* CuO2F (space group C2221): WC (remark: doubtful: it includes the strain energy of another functional's geometry) formation energy per atom -0.80 eV per atom
* Ga2NiCo4Ru (space group R-3m), at the lattice parameters of RuCo4NiAl2: r2SCAN average nearest-neighbor distance ⟨d_NN⟩ 2.442 Å, average Ga-site bond length (14 nearest neighbors) 2.647 Å
* C3H9ClSi (space group P21/m): CAM-B3LYP calculated E_g 10.22 eV
* HfCa2O4 (space group I4/mmm): SevenNet-0 (machine-learned potential) lowest zone-center optical phonon frequency (negative if imaginary) -123.3 1/cm
* Hg3CdBe3S7 (space group R3m), +1% [0001] uniaxial strain: HSE06 calculated E_g 1.11 eV
* Mo3NP (space group Cmcm): MACE-MPA-0 (machine-learned potential) (remark: without LO-TO splitting) highest-frequency Γ mode without LO–TO splitting 474 1/cm
* W6MoTa (space group Cmmm): HSE06 formation energy per atom -0.05 eV per atom
* W5Ti4Ta (space group P4/mmm): LDA mean atomic volume 15.4 Å³/atom
* Al4NiAgRu2 (space group P4mm): PBEsol formation energy per atom -0.54 eV per atom
* Zr2CaBaO6 (space group Amm2): mBJ (remark: doubtful) hole effective mass (harmonic mean over directions) 2.117 mₑ
* Mn3V6TiZr2 (space group Immm), -1% [001] uniaxial strain: HSE06 calculated E_g 0.00 eV
* TiZnH6 (space group Fm-3m): r2SCAN conduction-band effective mass 2.08 mₑ
* ZrHf2Ge2 (space group P4/mbm): BEEF-vdW DOS near E_F (about ±0.2 eV) 0.740 states/eV per atom
* AlGaBP3 (space group Cm): PBEsol mean atomic volume 17.0 Å³/atom
* TiZrThO6 (space group Cm), -1.6% [100] uniaxial strain: DD-RSH-CAM+SOC calculated min. direct gap 6.494 eV
* Rh5Hf (space group Cmmm): r2SCAN mean atomic volume 14.6 Å³/atom
* Ni5Co7 (space group Pmm2), +2% [001] uniaxial strain: r2SCAN DOS near E_F (about ±0.4 eV) 0.972 states/eV per atom, spin polarization near the Fermi level -73.72 %, maximum spin magnetic moment on a single atom 1.908 μB
* SnSrN2O8 (space group C2/m): r2SCAN mean atomic volume 11.7 Å³/atom
* T′-Ni3La4O8, at 8 gigapascals: r2SCAN mean atomic volume 12.9 Å³/atom; vs observed: Ni3La4O8 (I4/mmm) at ambient pressure: volume = 13.72 Å³/atom (diffraction)
* SrCa3Au4 (space group P3m1): r2SCAN+rVV10 DOS near E_F (about ±0.2 eV) 0.440 states/eV per atom
* Cu2Y2Se (space group P-6m2): HSE06 calculated E_g 0.00 eV
* PtCu5TaTi (space group Pmm2): EAM (force field) lowest zone-center optical phonon frequency (negative if imaginary) 38.08 1/cm
* AlNb8 (space group I4/mmm): r2SCAN calculated E_g 0.00 eV
* ScCo2O6 (space group P-31m): LDA DOS near E_F (about ±0.2 eV) 0.623 states/eV per atom, spin polarization near the Fermi level -72.36 %, maximum spin magnetic moment on a single atom 0.873 μB
* Cd3PdPt2LaCa2 (space group Amm2): r2SCAN (remark: without LO-TO splitting) highest-frequency Γ mode without LO–TO splitting 188 1/cm
* C6Cl6 (space group P21/c): LDA mean atomic volume 17.3 Å³/atom
* AcCuF6 (space group R-3m): HSE06 (remark: not the ground state) total magnetic moment per atom 0.25 μB/atom
* Cd2PbSeTe2 (space group I4/mmm): LDA formation energy per atom -0.34 eV per atom
* C4H5N3O2 (space group P1), at 1 GPa: rVV10 mean atomic volume 8.8 Å³/atom; vs observed: C4H5N3O2 (P1) at ambient pressure: volume = 9.69 Å³/atom (105 K, diffraction)
* Au2AgPd2Zn2 (space group C2/m): TM formation energy per atom -0.26 eV per atom
* Ba2Mo2PO5 (space group P4/mmm): PBEsol lowest zone-center optical phonon frequency (negative if imaginary) -43.59 1/cm
* HgSn2Cd2Te5 (space group P-1), ordering with P-1 symmetry, 56% of pairs unlike: PET-OMAD-S (machine-learned potential) polycrystalline transverse sound velocity 1.584 km/s, θ_D from elastic constants 173.5 K